HfSiSe (space group P4/nmm) by DFT (r2SCAN) -> V/N 18.4 Å^3/atom; vs lab value: volume = 18.27 Å³/atom (diffraction)
omega-phase Ti, P = 4 GPa by MEAM (force field) -> V/N 17.1 Å^3/atom; vs lab value: Ti (P63/mmc) at ambient pressure: volume = 17.66 Å³/atom (diffraction)
fluorite-type SrCl2 (space group Fm-3m), -1% biaxial strain in the (110) plane by DFT (PBEsol) -> V/N 27.3 Å^3/atom; vs lab value: unstrained SrCl2 (Fm-3m): volume = 28.23 Å³/atom (diffraction)
LiNi2Sn (space group Fm-3m) by DFT (LDA) -> V/N 12.6 Å^3/atom; vs lab value: volume = 13.25 Å³/atom (diffraction)